{"formula": "CoPtSi2", "sg": "P4/mmm", "xc": "PET-OMat-S (machine-learned potential)", "remark": "doubtful: it relaxed to a cell whose proportions differ from the given one's by over 8%", "compression modulus [GPa]": 187}
{"formula": "AsGeHgN", "sg": "No. 156", "xc": "DFT-PBE", "compression modulus [GPa]": 66}
{"formula": "MgY4ScIr2", "sg": "R-3m", "xc": "PET-OMat-S (machine-learned potential)", "compression modulus [GPa]": 76}
{"formula": "FeMnPt", "sg": "No. 107", "xc": "MACE-MPA-0 (machine-learned potential)", "compression modulus [GPa]": 126}
{"formula": "CuTe", "sg": "P63/mmc", "xc": "rev-vdW-DF2", "compression modulus [GPa]": 79}
{"formula": "InO7ScSi2", "sg": "No. 15", "xc": "SevenNet-0 (machine-learned potential)", "compression modulus [GPa]": 150}
{"formula": "BiH6KMg", "sg": "No. 156", "xc": "DFT (r2SCAN)", "compression modulus [GPa]": 10}
{"formula": "BaIK3Se2", "sg": "No. 123", "xc": "rev-vdW-DF2", "compression modulus [GPa]": 19}
{"formula": "Ga4SSe3", "sg": "No. 187", "xc": "PET-MAD-S 1.6+D3(BJ) (machine-learned potential)", "compression modulus [GPa]": 36}
{"formula": "As2In3LiSe2", "sg": "No. 115", "xc": "PET-OMAD-S (machine-learned potential)", "compression modulus [GPa]": 40}
{"formula": "YSiGeNbO8", "sg": "I-4m2", "xc": "SevenNet-l3i5 (machine-learned potential)", "compression modulus [GPa]": 195}
{"formula": "GeHfO6Sr2", "sg": "No. 225", "xc": "MACE-MPA-0+D3(BJ) (machine-learned potential)", "compression modulus [GPa]": 174}
{"formula": "TiO2 (titanium dioxide)", "sg": "No. 154", "xc": "rigid-ion Morse (force field)", "compression modulus [GPa]": 90, "measured": "TiO2 (tetragonal): bulk modulus = 210.2 GPa (single crystal, 293 K, Reuss value from single-crystal elastic constants)"}
{"formula": "O4SiSn", "sg": "No. 216", "xc": "SevenNet-l3i5 (machine-learned potential)", "compression modulus [GPa]": 98}
{"formula": "AlInSb2", "sg": "No. 156", "xc": "DFT-PBEsol", "compression modulus [GPa]": 48}
{"formula": "MnO6SnSr2", "sg": "No. 164", "xc": "DFT-PBEsol", "remark": "not the ground state", "compression modulus [GPa]": 72}
{"formula": "As2Ga5P3", "sg": "No. 8", "xc": "PET-OMat-S (machine-learned potential)", "compression modulus [GPa]": 68}
{"formula": "LaPb3", "sg": "No. 221", "xc": "rev-vdW-DF2", "compression modulus [GPa]": 46}
{"formula": "Si9Sn", "sg": "No. 160", "xc": "PET-OMat-S (machine-learned potential)", "compression modulus [GPa]": 77}
{"formula": "wurtzite indium antimonide", "sg": "No. 186", "xc": "DFT-PBE", "compression modulus [GPa]": 36, "measured": "InSb (zincblende, F-43m): bulk modulus = 47.4 GPa"}
{"formula": "GeSi5Sn2", "sg": "No. 8", "xc": "GFN1-xTB (tight binding)", "compression modulus [GPa]": 71}
{"formula": "Ba2O6SnZr", "sg": "No. 123", "xc": "SevenNet-l3i5 (machine-learned potential)", "compression modulus [GPa]": 145}
{"formula": "TiSi3Ge4", "sg": "P-43m", "xc": "SevenNet-0 (machine-learned potential)", "compression modulus [GPa]": 79}
{"formula": "rock-salt HfN", "sg": "Fm-3m", "xc": "optB88-vdW", "compression modulus [GPa]": 276, "measured": "bulk modulus = 260 GPa"}